formula, symmetry, case, observed, functional, remark, result
Pb2Ti4O9F2, #12, -, -, r²SCAN+rVV10, -, modulus of elasticity in shear 63 GPa; Young's modulus E 163 GPa
Fe2Co, I4/mmm, (001) surface, -, r²SCAN, -, E_vac − E_F 3.9 eV
LaPdPt3B, #191, -, -, r²SCAN, -, ρ 13.94 g cm⁻³; E_coh 6.08 eV atom⁻¹; DOS at E_F 0.319 per eV per atom
Cu3Mo2O9, #2, -, -, r²SCAN, -, ρ 4.65 g cm⁻³; E_hull (compound itself excluded from the hull) 2 meV per atom; E_coh 4.99 eV atom⁻¹
Co4H, #164, -, -, r²SCAN, -, formation enthalpy 0.0 eV atom⁻¹
CrTi2O5, #2, -, -, "harmonic phonons (r²SCAN+U, with PBEsol+U's Born charges)", -, "minimum Γ-point optical phonon frequency using r2SCAN with a Hubbard U correction (imaginary modes negative) 169 cm-1; r2SCAN+U maximum zone-center phonon frequency without the nonanalytic correction 753 cm-1; min ω_ph(q) over cell-doubling q (r2SCAN+U, < 0 if imaginary) 93 cm-1; wavenumber of the largest imaginary mode at the r²SCAN+U level (written as negative, 0 if absent) 0 cm-1; upper limit of the r²SCAN+U phonon spectrum 830 cm-1; r²SCAN+U mean phonon frequency ⟨ω⟩ 401 cm-1"
Li2MnB5O10, P21/c, -, -, r²SCAN+U, the magnetic order is undecided, maximum magnetic moment on an individual atom 3.21 μB; magnetization 0.00 T; min(E_non-FM) − E_FM -1 meV per magnetic atom
BaGa4Se7, #7, (012)-oriented surface, -, r²SCAN, -, surface energy per unit area 0.4 J/m2
2H-MoSe2, -, "light: lamp, lifetime: 1, gap: G0W0, bands: semilocal", band gap = 1.1 eV (indirect), "G0W0@r²SCAN, with r²SCAN's spin-orbit correction", -, calculated cell absorber E_g 1.26 eV
Ta2Si, #140, (101)-oriented surface, -, r²SCAN, -, E_vac − E_F 4.0 eV
beta-Si3N4, P63/m, -, "density = 3.2 g/cm³ (ceramic, hot-pressed, >95% Si3N4); Si3N4 (c (cubic), Fd-3m): band gap = 4.8 eV", HSE06, -, calculated minimum direct band gap 6.03 eV; ρ 3.21 g cm⁻³; E_hull (compound itself excluded from the hull) -511 meV per atom
LiC3H2N7·H2O, #2, -, "volume = 9.96 Å³/atom (150 K, diffraction)", r²SCAN+rVV10, -, average volume per atom 10 Å³/atom
Ca3Al3N5, #2, -, -, DD-RSH-CAM, -, calculated electronic band gap 4.4 eV
Mn4Sb3As, #187, -, -, "r²SCAN, quasi-harmonic to first order", -, mean linear thermal expansion coefficient at room temperature from r2SCAN 19.7 ppm/°C; thermodynamic Gruneisen parameter γ_th at room temperature from the r2SCAN meta-GGA 1.59; thermal pressure coefficient αK_T at room temperature calculated with r²SCAN 3.08 MPa/K
Ba5Sb4, #64, -, -, r²SCAN, -, magnetic moment per atom 0.0 μB per atom
AuInSe2, #121, -, -, r²SCAN, -, magnetic moment per atom 0.0 μB per atom
Y2Pt2In, P4/mbm, compare: mixture, -, BEEF-vdW against the same mixture relaxed again, -, BEEF-vdW energy relative to the mixture of competing phases 7 meV per atom
Cs2Te5, #63, -, -, r²SCAN+rVV10, -, formation enthalpy -0.7 eV atom⁻¹
MoF3, #167, -, -, derived from the RPA on the spins' coupling (on r²SCAN+U's orbitals), -, energy gain of the best antiparallel spin arrangement over parallel alignment in the random phase approximation 28 meV per magnetic atom
CaAsP2, #2, -, -, HSE06, -, calculated electronic band gap 0.0 eV
ZnInAsTe, #160, -, -, r²SCAN+rVV10, -, calculated electronic band gap 0.7 eV
Hf2MoSi2, #127, -, -, r²SCAN, -, magnetic moment per atom 0.0 μB per atom
Pt4Si, #129, -, -, r²SCAN, -, ρ 17.45 g cm⁻³; E_hull (compound itself excluded from the hull) 4 meV per atom; E_coh 5.96 eV atom⁻¹; DOS at E_F 0.45 per eV per atom
SrCa2Sb2, #164, (10-11)-oriented surface, -, r²SCAN, -, ionization potential (IP) 3.6 eV
NaZn2GaSe4, I-42m, (101) surface, -, r²SCAN+rVV10, -, ionization potential (IP) 5.4 eV
K2Mn3O7, #2, -, -, r²SCAN, -, average volume per atom 13 Å³/atom
Ba3BiO6, #14, -, -, r²SCAN+rVV10, -, formation enthalpy -2.2 eV atom⁻¹
TiSbTe, Immm, -, -, r²SCAN+rVV10, -, modulus of elasticity in shear 55.5 GPa; Young's modulus E 136 GPa
Rb3FeO3, #12, -, -, HSE06, -, calculated minimum direct band gap 3.53 eV
Mo2GaC MAX phase, P63/mmc, -, -, LDA, -, formation enthalpy -0.2 eV atom⁻¹
Ti3CAs, #63, -, -, "a learned potential, quasi-harmonic to first order, on a structure that the potential relaxed and DFT didn't", -, "orientationally averaged coefficient of linear thermal expansion α at room temperature from a machine-learned interatomic potential 7.3 ppm/°C; average coefficient of linear thermal expansion between 300 and 1000 K from a machine-learned interatomic potential 8.3 ppm/°C; thermodynamic Grüneisen parameter at room temperature computed with a machine-learned interatomic potential 1.46; MLIP-predicted isochoric thermal pressure coefficient at room temperature 3.62 MPa/K; lattice thermal expansion coefficient (1/a)(da/dT) at room temperature with an ML potential 6.6 ppm/°C; α_b (300 K, MLIP) 9.4 ppm/°C"
KLiTe, #129, -, -, the RPA on formation and cohesion (on r²SCAN's orbitals), -, ACFDT-RPA formation energy -1.273 eV atom⁻¹